rutile GeO₂ (P4₂/mnm, No. 136), (001) in-plane biaxial strain of -0.8% / PET-OMat-S+D3(BJ) (machine-learned potential) / V/N: 9.5 Å³ per atom [observed: unstrained GeO2 (P42/mnm): volume 9.26 Å³/atom (diffraction)]
InGaSSe, sheet, +0.75% biaxial strain in its plane / DFT-PBEsol (remark: without LO-TO splitting) / top zone-centre optical mode: 304 cm⁻¹
M'-YTaO₄ (P2/c, No. 13), uniaxially strained by +0.5% along [010] / DFT-PBE / V/N: 12.6 Å³ per atom [observed: unstrained YTaO4 (P2/c): volume 12.22 Å³/atom (diffraction)]
tetragonal Ca₂AlTaO₆ (P4/mmm, No. 123), keeping the Pb₂AlTaO₆ lattice / HSE06@PBE / computed minimum direct band gap: 4.249 eV
orthorhombic AgTlTeO₃ (Iba2, No. 45), +2.25% [100]/[010] shear strain / rev-vdW-DF2 / average nearest-neighbor distance: 2.086 angstrom / shortest center-to-vertex distance in the Te coordination polyhedron: 1.906 angstrom / distance from Te to its farthest first-shell neighbor: 1.915 angstrom
orthorhombic HfSiO₄ (Cmmm, No. 65), uniaxially strained by -1.5% along [001] / HSE06@PBE / computed minimum direct band gap: 3.649 eV
AlN, pressure: 6 GPa / r²SCAN+D4 / V/N: 10.0 Å³ per atom [observed: AlN (P63mc) at ambient pressure: volume 10.43 Å³/atom (diffraction)]
orthorhombic CdCoO₂ (Cmmm, No. 65) / DFT-PBEsol (remark: doubtful) / density of electronic states g(E) within roughly 0.4 eV on either side of the Fermi level: 0.848 states/eV per atom
hexagonal Na₃Sb / SevenNet-l3i5 (machine-learned potential) (remark: without LO-TO splitting) / top zone-centre optical mode: 181 cm⁻¹
orthorhombic PbSe (Cmcm, No. 63) / GLLB-SC / computed band-gap energy: 1.58 eV [observed: PbSe (phase not stated): band gap 0.26 eV (direct, at L point)]
tetragonal LaB₂ (I4/mmm, No. 139) / PET-OMat-S (machine-learned potential) / lowest zone-centre optic mode frequency (negative when imaginary): 91.11 cm⁻¹
KTiSe2 (R3m), -3% biaxial strain in the (0001) plane / DFT-PBEsol / out-of-plane strain normal to (0001): 1.967 %
trigonal ordered PbGe₂.₅Si₂.₅ (P3m1, No. 156) / DFT-PBE / theoretical density: 5.060 g/cm³ / average nearest-neighbor distance: 2.485 angstrom / lattice parameter a: 4.126 angstrom / lattice parameter c: 20.43 angstrom / average distance from the Pb site to its 4 nearest neighbors: 2.650 angstrom
rhombohedral AuCoSe₂ (R3m, No. 160) / DFT-PBE / second-order elastic constant C44: -109.7 GPa
AuBr (P42/ncm) / PBE+D3(BJ) / V/N: 27.3 Å³ per atom [observed: volume 28.02 Å³/atom (diffraction)]
rhombohedral Na₂NiO₆ (R-3, No. 148) / DFT-PBE / net magnetic moment μ: 0.11 μ_B/atom
WMoS₃Se, 2D sheet, -1.6% in-plane uniaxial strain perpendicular to the shortest lattice vector / GLLB-SC / harmonic mean of the directional hole effective masses: 0.494 m_e
Mg6TeSO12 (R-3) / DFT-PBEsol / V/N: 10.4 Å³ per atom
1T-TiSe₂, pressure: 2 GPa / PBE+D3(BJ) (remark: without LO-TO splitting) / top zone-centre optical mode: 326 cm⁻¹
orthorhombic tridymite (SiO2) (C2221), -1% uniaxial strain along [001] / Tersoff (force field) / E_strain: 0.241 meV/atom / axial stress under uniaxial loading (tensile positive): -0.461 GPa
trigonal SnO₂ (P3₁21, No. 152) / DFT (LDA) / V/N: 14.3 Å³ per atom [observed: SnO2 (P42/mnm): volume 11.92 Å³/atom (diffraction)]
spinel FeCr2S4 (Fd-3m), -1.5% biaxial strain in the (001) plane / DFT-PBE (remark: not the ground state) / theoretical density: 3.902 g/cm³ / average nearest-neighbor distance: 2.324 angstrom / shortest center-to-vertex distance in the S coordination polyhedron: 2.293 angstrom / distance from S to its farthest first-shell neighbor: 2.417 angstrom / out-of-plane strain normal to (001): 1.341 % [observed: unstrained FeCr2S4 (daubréelite, Fd-3m): density 3.866 g/cm³ (X-ray density)]
rhombohedral ScInGa₂O₆ (R3, No. 146) / WC / ΔEf: -2.29 eV/atom
monoclinic Cu₃PS₄ (Pm, No. 6) / HSE06+D3(BJ) / computed band-gap energy: 0.00 eV